Calculated properties

| compound | symmetry | functional | remark | K<sub>0</sub> [GPa] | lab value |
|---|---|---|---|---|---|
| rhombohedral strontium carbonate | No. 160 | PBEsol | - | 56 | SrCO3 (Pnma): bulk modulus 64 GPa (Brillouin scattering) |
| Ti2NbV2Fe | C2/m | PBEsol | - | 177 | - |
| tetragonal NiMn<sub>2</sub>CoFe<sub>2</sub> | No. 99 | PBEsol | doubtful | 223 | - |
| monoclinic GaAuZr | No. 12 | SevenNet-0 (machine-learned potential) | - | 128 | - |
| rhombohedral Bi<sub>2</sub>AuGa | No. 160 | HSE06 | - | 44 | - |
| tetragonal Be<sub>4</sub>KAs<sub>3</sub> | No. 123 | PBEsol | - | 48 | - |
| monoclinic Y<sub>6</sub>N<sub>3</sub>S<sub>2</sub>O | No. 12 | PBEsol | - | 137 | - |
| orthorhombic MoTaAs<sub>2</sub> | No. 44 | PBEsol | - | 197 | - |
| rhombohedral PbBaSe<sub>2</sub> | No. 166 | PBEsol | - | 47 | - |
| cubic InCu<sub>4</sub>Sc | No. 216 | PET-OMAD-S (machine-learned potential) | - | 120 | - |
| tetragonal SnPt<sub>2</sub>Ca | No. 123 | HSE06 | - | 113 | - |
| cubic BiBa<sub>3</sub>O | No. 221 | PBEsol | - | 42 | - |
| orthorhombic TaLu<sub>2</sub>ScO<sub>7</sub> | No. 63 | PBEsol | - | 176 | - |
| orthorhombic ZnCuAuAg | No. 47 | SevenNet-l3i5 (machine-learned potential) | - | 115 | - |
| PdNi2ZnCd2 | I4mm | SevenNet-0 (machine-learned potential) | - | 124 | - |
| Ag2AuIn | P4/mmm | PBEsol | - | 115 | - |
| monoclinic SnHgAg<sub>2</sub>S<sub>3</sub>Se | No. 8 | PET-MAD-S 1.6 (machine-learned potential) | - | 46 | - |
| tetragonal CdAu<sub>2</sub>SiTe<sub>4</sub> | No. 121 | PET-OMAD-S (machine-learned potential) | - | 55 | - |
| Sc6AlGaN2 | Fm-3m | PET-OMat-S (machine-learned potential) | - | 108 | - |
| monoclinic calcium scandium oxide | No. 11 | PBEsol | - | 125 | - |
| tetragonal BaNa<sub>2</sub>P<sub>2</sub> | No. 139 | PET-OMAD-S (machine-learned potential) | - | 34 | - |
| monoclinic TlIn<sub>3</sub>P<sub>2</sub>Bi<sub>2</sub> | No. 5 | MACE-MPA-0 (machine-learned potential) | - | 41 | - |
| tetragonal Cu<sub>4</sub>Sb | No. 87 | HSE06 | - | 104 | - |
| Cd5SSe3Te | R3m | SevenNet-l3i5 (machine-learned potential) | - | 43 | - |
| hexagonal GaKSi | No. 194 | PBEsol | - | 36 | - |
| LaCo2Ga2B | P4/mmm | PET-OMat-S (machine-learned potential) | - | 110 | - |
| MgSb2O6 | C2/m | HSE06 | - | 111 | - |
| tetragonal CuRb<sub>5</sub>O<sub>2</sub>Te | No. 123 | HISS | - | 23 | - |
| orthorhombic PtIrMo<sub>4</sub>Nb<sub>2</sub> | No. 47 | PBEsol | - | 272 | - |
| Mg4Cd2Te5Se | P1 | PBEsol | - | 39 | - |
| tetragonal Zn<sub>4</sub>HgSTe<sub>4</sub> | No. 82 | PBE0-1/3 | - | 53 | - |
| triclinic RuAs<sub>4</sub> | No. 2 | PBEsol | - | 121 | - |